First-principles data

* monoclinic PtZrS2Se2 (#6): PET-OMat-S (machine-learned potential) (remark: doubtful: it includes the strain energy of another functional's geometry) ΔEf -0.8 eV/atom
* T-lanthanum copper oxide (#139): DFT (PBEsol) ΔEf -2.7 eV/atom
* tetragonal ScNbO4 (scandium orthoniobate) (#115): LAK ΔEf -3.2 eV/atom
* rhombohedral InY3N4 (#166): SCAN (remark: doubtful: it includes the strain energy of another functional's geometry) ΔEf -1.5 eV/atom
* orthorhombic BP (boron monophosphide) (#42): SevenNet-l3i5 (machine-learned potential) (remark: doubtful: it includes the strain energy of another functional's geometry) ΔEf 0.0 eV/atom; vs experiment: BP (F-43m): formation enthalpy -115 kJ/mol (give or take 0.024, from β-rhombohedral boron and white phosphorus, at 298 K, by fluorine combustion calorimetry)
* cubic K2SbNbO6 (#225): PW91 (remark: doubtful: it includes the strain energy of another functional's geometry) ΔEf -2.0 eV/atom
* orthorhombic Ti2PbSrO6 (#25): SevenNet-0 (machine-learned potential) ΔEf -2.8 eV/atom
* rutile (titanium(IV) oxide): DFT (PBEsol) (remark: doubtful: it includes the strain energy of another functional's geometry) ΔEf -3.1 eV/atom; vs experiment: formation enthalpy -945 kJ/mol (rutile, 298 K)
* orthorhombic perovskite potassium metaniobate, started as Amm2: revPBE ΔEf -2.5 eV/atom; vs experiment: formation enthalpy -1336 kJ/mol, or -2.769 eV/atom (orthorhombic perovskite, powder, 298 K, oxide melt solution calorimetry with thermochemical cycle)
* spinel V3O4: AM05 (remark: doubtful: it includes the strain energy of another functional's geometry) ΔEf -2.1 eV/atom
* BiSnSbTe4, atomically thin sheet: PW91 (remark: doubtful: it includes the strain energy of another functional's geometry) ΔEf -0.2 eV/atom
* orthorhombic LuMg2B6 (#65): DFT (PBE) ΔEf -0.3 eV/atom
* SnMoSe4 (P-3m1): rev-vdW-DF2 ΔEf -0.3 eV/atom
* trigonal W2Se3Te (#156): DFT (r2SCAN) (remark: doubtful: it includes the strain energy of another functional's geometry) ΔEf -0.4 eV/atom
* monoclinic MoTi (#12): DFT (r2SCAN) ΔEf 0.1 eV/atom
* monoclinic PdPt3Si4 (#6): PET-OMat-S (machine-learned potential) ΔEf -0.6 eV/atom
* rutile TaO2 (P42/mnm): DFT (PBEsol) ΔEf -2.7 eV/atom
* rhombohedral Ga4Cl7 (#166): DFT (r2SCAN) ΔEf -1.1 eV/atom
* monoclinic MoW3S2Se6 (#6): DFT (LDA) (remark: doubtful: it includes the strain energy of another functional's geometry) ΔEf -0.7 eV/atom
* rhombohedral ScKO2 (#166): DFT (PBE) ΔEf -2.8 eV/atom
* trigonal ReWSTe3 (#156): PET-OMAD-S (machine-learned potential) (remark: doubtful: it includes the strain energy of another functional's geometry) ΔEf 0.0 eV/atom
* rhombohedral AlGaNP (#160): PET-OMAD-S (machine-learned potential) ΔEf -0.5 eV/atom
* rhombohedral AgNaBrI (#160): DFT (PBE) ΔEf -0.9 eV/atom
* orthorhombic SnSi2O6 (#21): DFT (r2SCAN) (remark: doubtful: it includes the strain energy of another functional's geometry) ΔEf -2.5 eV/atom
* orthorhombic Sn2CuAg5 (#25): DFT (PBE) ΔEf 0.0 eV/atom
* orthorhombic Ir2ClBr5 (#38): PBE+D3(BJ) ΔEf -0.4 eV/atom
* orthorhombic AlNiPtCo (#47): DFT (PBE) (remark: doubtful: it includes the strain energy of another functional's geometry) ΔEf -0.4 eV/atom
* cubic AlMoTi (#216): DFT (PBEsol) ΔEf 0.6 eV/atom
* Hg2Zn2S3Se (P3m1): DFT (r2SCAN) ΔEf -0.5 eV/atom
* rhombohedral CuLiH2 (#166), started as R-3m: DFT (PBE) ΔEf -0.1 eV/atom
* orthorhombic Ge7Si (#38): PW91 ΔEf 0.0 eV/atom
* trigonal W2SSe3 (#164), P-3m1 order with 5% unlike pairs: DFT (LDA) (remark: doubtful: it includes the strain energy of another functional's geometry) ΔEf -0.7 eV/atom